rhombohedral MoB3 in R-3m, (01-12) surface; r²SCAN; work function: 5.37 eV
cubic Zr31GeN32 in Pm-3m; r²SCAN; energy of formation: -1.85 eV per atom
orthorhombic Tl2Cu2GeSe4 in Fmm2; HSE; calculated least direct gap: 0.81 eV; calculated band gap with spin-orbit coupling: 0.58 eV
tetragonal Cu2BeSiTe4 in I-4; derived from HSE06, and from the study of doping limits (r2SCAN+rVV10, against HSE06's band edges); span between the two doping limits: 0.73 eV
CuRhTe4 in P2/m; HSE; calculated band gap: 0.00 eV
tetragonal SrTi2Nb2O6 in P4/mmm, (001) surface; r²SCAN; surface energy: 1.28 J/m²
monoclinic YWN3 in C2/c, Ca_{Y} defect; r2SCAN, against HSE06's band edges; defect's donor level, below the conduction-band bottom: 2.76 eV; defect's deepest level, from the nearer band edge: 0.62 eV; dopant acceptor level above the valence-band top: 0.62 eV
tetragonal UCu2Si2 in I4/mmm; r²SCAN; largest atomic moment: 2.34 μB; magnetisation: 0.00 T; size of the spin polarisation at Fermi level: 0.00 %; lead of parallel spins over the best other order: -5 meV per magnetic atom [expt.: ordered moment 2 μB (for U, neutron powder diffraction), net moment 0.35 μB/atom (at 2 K, by magnetisation measurements, on a single crystal)]
Cd3Te2S in Imm2; r2SCAN+rVV10; volume: 31.1 Å³ per atom
cubic LuRu in Pm-3m, (310) surface; r²SCAN; surface energy: 1.99 J/m²
monoclinic Fe6Ga2Al in C2/m, (11-2) surface; r²SCAN; surface energy: 1.85 J/m²
trigonal AlTe in P-3m1; r2SCAN+rVV10; bulk modulus: 25 GPa
rhombohedral RbPt2Se3 in R-3m; the study of doping limits (r2SCAN+rVV10, against HSE06's band edges); n-type doping limit below the conduction-band bottom: -0.22 eV
hexagonal Ho6CoSb2 in P-62m; r²SCAN; energy of formation: -0.68 eV per atom
hexagonal LaRhSn in P-62m; r²SCAN; net moment: 0.00 μB per atom
trigonal CdSb2O6 in P-31m; the study of doping limits (r2SCAN, against HSE06's band edges); p-type doping limit above the valence-band top: 1.66 eV